| formula | symmetry | case | measured | theory | result |
|---|---|---|---|---|---|
| WTaBaO₆ | #10 | no spin | - | r²SCAN | formation energy -2.9 eV atom⁻¹ |
| Nb₆Mg₃O₁₁ | #164 | - | - | r²SCAN | r2SCAN high-frequency relative permittivity 6.81 |
| Mn₂OF₂ | #9 | - | - | r²SCAN | ρ 4.39 g/cm3; energy relative to competing phases 48 meV per atom; energy of cohesion 4.66 eV atom⁻¹ |
| B2O3 | P3121 | - | B2O3 (P31): volume = 9.05 Å³/atom (diffraction) | r²SCAN+rVV10 | average volume per atom 19 Å^3/atom |